1. AuScGe (F-43m, #216), +0.8% [111] uniaxial strain: DFT-HSE06 calculated electronic band gap 0.5 eV
2. ordered La3As1.5P0.5 (Cm, #8), +0.5% [100] uniaxial strain: HISS calculated electronic band gap 0.0 eV
3. SrHfF6 (Fm-3m), started as Fm-3m: DFT-PBEsol atomic volume 21 Å^3/atom [measured: SrHfF6 (P21/c): volume 15.94 Å³/atom (293 K, diffraction)]
4. magnesium hexafluorostannate (Fm-3m, #225): optB88-vdW (remark: doubtful) mh* (harmonic average over directions) 3.016 m0
5. CaCs2I4 (I4/mmm, #139), +1.6% (001) biaxial strain: DFT-HSE06 calculated Eg (direct) 4.884 eV
6. BiHgRbBr3Cl3 (P1, #1): PBEsol+D3(BJ) (remark: doubtful: it includes the strain energy of another functional's geometry) ΔH_mix relative to RbHgBiBr6 (P312) and RbHgBiCl6 (P312) -0.032 meV/atom
7. Co2ZrCa (P4/mmm, #123): HSE12 calculated electronic band gap 0.0 eV
8. Ag2PtHf (I4/mmm, #139), in the HfPtPd2 lattice: DFT (LDA) DOS near EF (about ±0.2 eV) 0.457 states/eV per atom, average Fermi velocity 4.488 10⁵ m/s
9. Sn (C2/m): DFT-r2SCAN average nearest-neighbor distance at the 4-coordinate Sn site 2.848 Å
10. ScIrSi (P-62m): DFT (LDA) DOS near EF (about ±0.2 eV) 0.326 states/eV per atom
11. Al3RuTaTi (Amm2, #38): DFT-HSE06 (remark: without LO-TO splitting) top zone-centre optical mode 375 cm⁻¹
12. ordered Hg0.5Cd0.5Se (Cm, #8), in the HgCdS2 lattice: DFT-PBEsol (remark: without LO-TO splitting) top zone-centre optical mode 237 cm⁻¹